First-principles data

A 2D sheet of α-MoO₃ [Pnma] (2 layers thick) was studied in LDA, where its hole conductivity effective mass (directional harmonic mean) equals 1.135 m0.
Within optB88-vdW, a Si atom occupying a Ge lattice site (site 1 of 2) in LiGe [I4₁/amd] (16.7% Si-doped) is found to have an average DOS within approximately ±0.4 eV of the Fermi level of 0.227 states/eV per atom.
Within PBE, the (010) surface of Ta2AsP [Imm2] (5.1 Å film) is found to have a surface formation energy of 2.57 J/m^2.
thortveitite-type In₂Si₂O₇(110) (10.5 Å thick layer) was studied in HSE06@PBE, where its ionization potential (IP) equals 8.65 eV.
MgZnO₂ [P4/mmm] was studied in PBE, where its volume equals 9.9 Å³ per atom.
A 2D sheet of Bi₂Sb₄Se₃Te₆ [C2/m] (2 layers thick) was studied in PBE+D3(BJ), where its ionization potential (IP) equals 4.86 eV.
Within PBEsol, KAgO₂ [P2₁/c] is found to have a ΔHf of -0.68 eV atom⁻¹.
Zr2AlC MAX phase [P63/mmc] was studied in LDA, where its average DOS within approximately ±0.4 eV of the Fermi level equals 0.413 states/eV per atom.
Within PBEsol, the (110) surface of W4Ag [I4/mmm] (4.6 Å film) is found to have a computed VBM–CBM gap of 0.00 eV.
Within PBE, Cd₆Zn₃HgSe₂Te₈ [C2] (remark: doubtful: it relaxed to a cell whose proportions differ from the given one's by over 8%) is found to have a ΔHf of -0.45 eV atom⁻¹.
A neutral N vacancy defect in HfZrN₂ [P6̄m2] (36 atoms/cell) was studied in PBEsol, where its average outward breathing displacement of the defect's nearest neighbours equals 0.035 Å and its maximum host-atom displacement equals 0.087 Å.
Within rev-vdW-DF2, a 2D sheet of W₂S₃Se [Pm] (1 ML) is found to have a computed Eg (direct) of 1.792 eV.
Co2Si-type Ni₂Ge(001) (14.6 Å thick layer) was studied in PBE, where its mean nearest-neighbour (NN) spacing equals 2.392 Å, its geometric slab thickness excluding atomic radii equals 13.30 Å and its minimum nearest-neighbour distance equals 2.257 Å.
A Ta atom occupying a Ti lattice site in TiPtSi [I4̄m2] (-0.8% biaxial strain in the (001) plane (indexed on the ordered cell), 25% Ta doping) was studied in WC, where its computed maximum bandgap in the neighbourhood of the Fermi energy equals 0.967 eV and its computed HOMO-LUMO gap equals 0.000 eV.
In substituting for Sn in Cs2SnI6 [Fm-3m] (1 in 4) was studied in PBEsol, where its a-axis length equals 11.54 Å, its ⟨dNN⟩ (dopant site, 6-fold coordination) equals 2.908 Å and its change in cell volume per atom equals -0.147 %.
Mg₂ZnO₃(001) [Immm] (18.2 Å thick layer) was studied in r2SCAN, where its electron affinity equals 2.55 eV.
Within PBEsol, Sn₂GeC [P4̄m2] is found to have a volume of 21.6 Å³ per atom.
The (010) surface of MgZn2Se3 [Imm2] (18.3 Å film) was studied in HSE06@PBE, where its computed VBM–CBM gap equals 2.86 eV.
Within PBEsol, the (010) surface of InGaAs2 [Cm] (10.4 Å film) is found to have an ionization potential (IP) of 4.91 eV.
CsNaCl₂ [R3̄m] was studied in PBEsol+D3(BJ), where its computed Eg (direct) equals 4.457 eV.
Within PBE+D3(BJ), a 2D sheet of β-GaSe [P6₃/mmc] (3 layers thick) is found to have a computed Eg (direct) of 1.313 eV. When bulk GaSe (P63/mmc) is measured, the smallest direct gap is 1.97 eV (powder, diffuse reflectance).
Within r2SCAN+rVV10, a neutral Se vacancy (site 2 of 4) in VCrP2Se8 [P1] (36-atom cell) is found to have an average DOS within approximately ±0.4 eV of the Fermi level of 0.167 states/eV per atom, a spin polarization P close to the Fermi level of 91.14 %, a M_tot per cell of 15 μ_B and a maximum local spin moment of 2.987 μ_B.
Within HSE06, In3GaN4 [R3m] is found to have a computed Eg (direct) of 0.816 eV.
A 2D sheet of TaS₂ (+4% in-plane biaxial strain) was studied in PBEsol, where its workfunction equals 6.07 eV.